Calculated properties

We ran HSE06 on the (010) surface of GeO2 (space group Cc) (4.5 Å film) and found that its computed smallest direct gap is 5.552 eV. Experiment gives bulk GeO2 (rutile, P42/mnm) a band gap of 4.68 eV.
When HgRb2O2 (space group I4/mmm, No. 139) is calculated with HSE06, the volume is 25.0 Å³ per atom. Measurements on it find a volume of 24.39 Å³/atom (diffraction).
When a Ti_{Nb} center in CuRuNb (space group I4mm, No. 107) (1 in 9) is calculated with r2SCAN+SOC, the density of states within about 0.4 eV of the Fermi level is 0.456 states/eV per atom.
We ran HSE06 on the Cu2PdSc4Mg(11-20) surface (space group R-3m, No. 166) (4.7 Å film) (remark: doubtful: it includes the strain energy of another functional's geometry) and found that its surface energy is 1.19 J/m².
We ran r2SCAN on a Nb_{W} center in yttrium oxytungstate (Y2WO6) (space group P4_2/mnm, No. 136) (1 in 4) and found that its lattice constant a is 4.975 Å, its lattice constant c is 9.957 Å, its mean distance from the doped site to its 6 nearest neighbours is 1.992 Å and its change in volume per atom is 0.871 %.
When a V_{Si}[0] center (3-fold site) in Si5C3 (space group I-42m, No. 121) (40-atom cell, C-rich) is calculated with PBEsol (remark: doubtful: a label or description may not fit the structure that was computed), the defect formation energy is 2.37 eV.
When a neutral Ga vacancy (site 3 of 3) in Ga3Al3P4As2 (space group Cm) (36-atom cell, from the pure elements) is calculated with PBEsol, the defect formation energy is 3.85 eV.
We ran r2SCAN on a F_{i}[0] center in CdSbO3 (space group R3, No. 146) (30-atom cell) and found that its largest shift of a host atom is 0.392 Å.
We ran WC on a (110) surface slab of Co2Fe3Mn2 (about 11 Å thick (on the ordered crystal's own axes), with Pd for the outermost Co) and found that its density of states within about 0.2 eV of the Fermi level is 1.257 states/eV per atom, its spin polarisation near the Fermi level is 2.09 % and its largest spin moment on one atom is 2.679 μB.
When the Au2BaGeTe4(010) surface (space group I222, No. 23) (7.9 Å film) is calculated with PBEsol+D3(BJ), the ionization potential is 5.52 eV.
We ran rev-vdW-DF2 on TaHf2S5Te (space group P3m1, No. 156) and found that its density of states within about 0.4 eV of the Fermi level is 0.335 states/eV per atom.
When Ta2CuSb3 (space group P-4m2, No. 115) is calculated with mBEEF, the volume is 19.0 Å³ per atom.
When the Au5Pd4Sc(001) surface (space group P-1, No. 2) (12.1 Å film) is calculated with r2SCAN, the work function is 4.94 eV.
We ran HSE06 on an Al_{Hg} center (site 2 of 2) in Zn3Hg2Se4Te (space group Cm, No. 8) (1 in 6) and found that its computed widest gap near the Fermi level is 0.652 eV and its computed gap between filled and empty levels is 0.000 eV.
We ran OFR2 on Zr2Ge (space group P-62m, No. 189) and found that its computed band gap is 0.00 eV.
When CuSc4C2Sb (space group P-6m2, No. 187) is calculated with r2SCAN+rVV10, the density of states within about 0.4 eV of the Fermi level is 0.464 states/eV per atom.
We ran AM05 on a neutral Tl vacancy in TlTaF6 (space group R-3) (32-atom cell) (remark: doubtful) and found that its net spin moment of the cell is 0.007 μB and its largest spin moment on one atom is 0.001 μB.
When the Al2ZnCu3(001) surface (space group Imma, No. 74) (18.8 Å film) is calculated with r2SCAN, the density of states within about 0.2 eV of the Fermi level is 0.207 states/eV per atom.
We ran r2SCAN on Al3Ga2InSb6 (space group Cm, No. 8) and found that its computed widest gap near the Fermi level is 0.730 eV and its computed gap between filled and empty levels is 0.730 eV.
When a neutral As vacancy (site 5 of 5) in InAl3As4 (space group P-4m2) (32-atom cell, from the pure elements) is calculated with HSE06 (remark: doubtful: it includes the strain energy of another functional's geometry), the defect formation energy is 4.25 eV.
When the MnPdSrGe2(100) surface (space group I-4m2, No. 119) (4.3 Å film) is calculated with PBEsol, the mean distance to the nearest neighbour is 2.590 Å, the distance between the film's outermost nuclei is 3.057 Å and the shortest distance between two atoms is 2.451 Å.
When a V_{Fe}[0] center (8-fold site) in GaFe8 (space group I4/mmm, No. 139) (27-atom cell) is calculated with r2SCAN, the mean outward shift of the defect site's first shell of neighbours is -0.100 Å and the largest shift of a host atom is 0.114 Å.
When the (010) face of scandium orthoaluminate (ScAlO3) (space group P2_1/m, No. 11) (6.5 Å film) is calculated with HSE12s, the computed band gap is 5.11 eV.
We ran r2SCAN+D3(BJ) on BiSb7O4S8 (space group I4mm, No. 107) and found that its energy of formation is -0.71 eV per atom.